Computed values

At the r²SCAN+D3(BJ) level, TaW2ReS8 (Cm) (+1% uniaxial strain along [001]) shows an a of 24.65 Å, a lattice parameter b of 3.227 Å, a cell length c of 5.605 Å, a D$_{calc}$ of 7.580 g/cm³, an average nearest-neighbor distance ⟨d$_{NN}$⟩ of 2.406 Å and a d$_{min}$(S–first shell) of 2.391 Å.

According to DFT-r2SCAN, NbTiSi$_{4}$ (C2/m) (-1.5% biaxial strain parallel to (001)) has an a of 13.61 Å, a lattice parameter b of 3.476 Å, a cell length c of 7.241 Å, a D$_{calc}$ of 4.907 g/cm³, an average nearest-neighbor distance ⟨d$_{NN}$⟩ of 2.485 Å and a d$_{min}$(Ti–first shell) of 2.575 Å.

According to DFT-PBEsol, InCu$_{2}$Ni$_{2}$Pd (P3m1) has an a of 4.150 Å, a cell length c of 5.209 Å, a D$_{calc}$ of 9.956 g/cm³ and an average nearest-neighbor distance ⟨d$_{NN}$⟩ of 2.514 Å.

According to DFT-r2SCAN, Pd$_{2}$Si (P$\bar{6}$2m) has an a of 6.471 Å, a cell length c of 3.501 Å, a D$_{calc}$ of 9.454 g/cm³, an average nearest-neighbor distance ⟨d$_{NN}$⟩ of 2.461 Å, a d$_{min}$(Pd–first shell) of 2.411 Å and a largest Pd–ligand distance in the first coordination shell of 2.850 Å. Experimentally, it has a = 6.49, c = 3.43 Å (C22) and a density of 9.59 g/cm³.

According to HSE06+D3, Zr3TiS8 (R-3m) (at 2 GPa) has an a of 7.140 Å, a cell length c of 17.36 Å, a D$_{calc}$ of 3.757 g/cm³, an average nearest-neighbor distance ⟨d$_{NN}$⟩ of 2.471 Å, a d$_{min}$(Zr–first shell) of 2.526 Å and a largest Zr–ligand distance in the first coordination shell of 2.539 Å.

At the DFT-r2SCAN level, Sc$_{5}$SbBi$_{4}$ (Immm) shows an a of 4.233 Å, a lattice parameter b of 5.989 Å, a cell length c of 21.20 Å, a D$_{calc}$ of 7.309 g/cm³ and an average nearest-neighbor distance ⟨d$_{NN}$⟩ of 2.983 Å.

According to DFT-HSE06, stannite InMn$_{2}$CuSe$_{4}$ has an a of 5.865 Å, a cell length c of 11.78 Å, a D$_{calc}$ of 4.951 g/cm³ and an average nearest-neighbor distance ⟨d$_{NN}$⟩ of 2.504 Å. In the lab, InMn2CuSe4 (I-42m) shows a = 5.811, c = 11.574 Å (powder X-ray diffraction).

At the DFT-r2SCAN level, Sn$_{4}$CuNi$_{2}$Co (P3m1) shows an a of 3.980 Å, a cell length c of 10.08 Å, a D$_{calc}$ of 8.584 g/cm³, an average nearest-neighbor distance ⟨d$_{NN}$⟩ of 2.552 Å, a d$_{min}$(Ni–first shell) of 2.505 Å and a largest Ni–ligand distance in the first coordination shell of 2.627 Å.

At the DFT-PBEsol level, Ag$_{2}$Co$_{5}$Ir (Amm2) shows an a of 4.197 Å, a lattice parameter b of 5.428 Å, a cell length c of 8.879 Å, a D$_{calc}$ of 11.54 g/cm³, an average nearest-neighbor distance ⟨d$_{NN}$⟩ of 2.466 Å and a d$_{min}$(Co–first shell) of 2.380 Å.

According to DFT-r2SCAN, Ba5Bi4 (Cmce) (at 0.5 GPa) has an a of 18.06 Å, a lattice parameter b of 9.210 Å, a cell length c of 9.252 Å, a D$_{calc}$ of 6.571 g/cm³, an average nearest-neighbor distance ⟨d$_{NN}$⟩ of 3.441 Å and a d$_{min}$(Bi–first shell) of 3.069 Å.

At the DFT-PBEsol level, In2AgSb (Amm2) shows an a of 4.558 Å, a lattice parameter b of 5.357 Å, a cell length c of 8.957 Å, a D$_{calc}$ of 6.975 g/cm³ and an average nearest-neighbor distance ⟨d$_{NN}$⟩ of 2.785 Å.

At the DFT-r2SCAN level, ZrMnO$_{3}$ (R3c) (+0.75% biaxial strain parallel to (0001)) shows an a of 5.433 Å, a cell length c of 14.35 Å, a D$_{calc}$ of 5.274 g/cm³, an average nearest-neighbor distance ⟨d$_{NN}$⟩ of 2.068 Å, a d$_{min}$(Mn–first shell) of 2.113 Å and a largest Mn–ligand distance in the first coordination shell of 2.336 Å.